{"compound": "W3SnS7Se", "space_group": "P3m1", "method": "GFN1-xTB (tight binding)", "hole effective mass (harmonic mean over directions) [m_0]": 1.474}
{"compound": "ordered Zr0.75Ti0.25Se2", "space_group": "Pmm2", "method": "SevenNet-0 (machine-learned potential)", "remark": "doubtful: it relaxed to a cell whose proportions differ from the given one's by over 8%", "heat of formation [eV/atom]": -1.20}
{"compound": "Cd2PI", "space_group": "R3m", "system": "(0001) biaxial strain, ε = +0.75%", "method": "PET-OMat-S+D3(BJ) (machine-learned potential)", "volume [Å3/atom]": 31.5}
{"compound": "Fe2PtNi5", "space_group": "Pmm2", "system": "+3% uniaxial strain along [001]", "method": "DFT (PBEsol)", "first-shell Ni bond distance (max.) [Å]": 2.603, "average Poisson strain [%]": -1.022}
{"compound": "TiSiC2", "space_group": "P3m1", "system": "P3m1 ordering, 38% unlike pairs", "method": "r2SCAN meta-GGA", "remark": "doubtful: it includes the strain energy of another functional's geometry", "energy relative to the ordered P63mc structure [meV/atom]": -35.44}
{"compound": "yttrium scandium gallium nitride YSc2Ga3N6", "space_group": "C2/m", "method": "PET-OMAD-S (machine-learned potential)", "volume [Å3/atom]": 11.2}
{"compound": "hafnium tantalum vanadium carbide Hf2Ta3V2C7", "space_group": "R3m", "system": "(0001) biaxial strain, ε = +1.2%", "method": "MACE-MPA-0 (machine-learned potential)", "strain energy per atom [meV/atom]": 5.875, "mean in-plane stress σ_∥ (positive = tensile) [GPa]": 7.066}
{"compound": "Y3C2I", "space_group": "P-3m1", "method": "r2SCAN meta-GGA", "heat of formation [eV/atom]": -0.91}
{"compound": "B2NP", "space_group": "R3m", "system": "(0001) biaxial strain, ε = +1%", "method": "GFN1-xTB (tight binding)", "remark": "without LO-TO splitting", "highest-frequency Γ mode without LO–TO splitting [cm^-1]": 946}
{"compound": "CoAgAl", "space_group": "I4mm", "system": "-1.6% uniaxial strain along [001]", "method": "DFT (PBE)", "volume [Å3/atom]": 13.9}
{"compound": "ordered ZnS0.5Se0.5", "space_group": "P-4m2", "system": "-2.4% biaxial strain parallel to (001), zero out-of-plane strain", "method": "DFT (PBEsol)", "strain energy per atom [meV/atom]": 12.93, "mean in-plane stress σ_∥ (positive = tensile) [GPa]": -4.162}
{"compound": "ordered ZnS0.75Se0.25", "space_group": "P3m1", "method": "DFT (PBE)", "remark": "without LO-TO splitting", "highest-frequency Γ mode without LO–TO splitting [cm^-1]": 321}
{"compound": "titanium molybdenum nitride TiMoN2", "space_group": "P-3m1", "method": "revPBE", "bulk modulus [GPa]": 300}
{"compound": "Hg2Zn2TeSe3", "space_group": "Fmm2", "method": "DFT (PBE)", "theoretical density [g/cm³]": 6.541, "average distance from each atom to its closest neighbor [Å]": 2.579, "unit-cell parameter a [Å]": 8.546, "unit cell dimension b [Å]": 8.634, "lattice parameter c [Å]": 12.34, "average Hg-site bond length (4 nearest neighbors) [Å]": 2.741}
{"compound": "GaAl2NP2", "space_group": "I-4m2", "system": "lattice fixed to that of InAl2NP2", "method": "r2SCAN meta-GGA", "theoretical energy band gap [eV]": 0.67}
{"compound": "SrPbPBr", "system": "2D sheet, lattice fixed to that of SrPbPI", "method": "PBE0@PBE", "theoretical energy band gap [eV]": 2.43}
{"compound": "calcium titanium tin oxide Ca2TiSnO6", "space_group": "P4/mmm", "method": "MACE-MPA-0 (machine-learned potential)", "volume [Å3/atom]": 12.6}
{"compound": "NbMoS3Se", "system": "sheet", "method": "GFN1-xTB (tight binding)", "electronic density of states near the Fermi level (within about 0.2 eV) [states/eV per atom]": 0.837}
{"compound": "ordered Sc0.25In0.25Al0.5N", "space_group": "P2/m", "system": "applied [001]–[010] shear of +3.6%", "method": "WC", "theoretical smallest direct gap [eV]": 1.856}
{"compound": "VN", "space_group": "P63mc", "method": "TPSS", "volume [Å3/atom]": 10.7, "observed": "VN (Fm-3m): volume = 8.77 Å³/atom (diffraction)"}
{"compound": "GeSi3O8", "space_group": "C2/m", "system": "-1.6% biaxial strain in the (001) plane", "method": "SevenNet-0 (machine-learned potential)", "strain energy per atom [meV/atom]": 6.761, "mean in-plane stress σ_∥ (positive = tensile) [GPa]": -7.984}
{"compound": "Zn3SSe2", "space_group": "I-4m2", "method": "optB88-vdW", "effective mass of electrons [m_0]": 0.11}
{"compound": "half-Heusler HfNiSn", "space_group": "F-43m", "method": "DFT (PBEsol)", "bulk modulus [GPa]": 141}
{"compound": "S-MgCuAl2", "system": "applied [100]–[010] shear of +2.25%", "method": "DFT (PBE)", "average distance from each atom to its closest neighbor [Å]": 2.547, "shortest Al nearest-neighbour distance [Å]": 2.513, "first-shell Al bond distance (max.) [Å]": 3.161}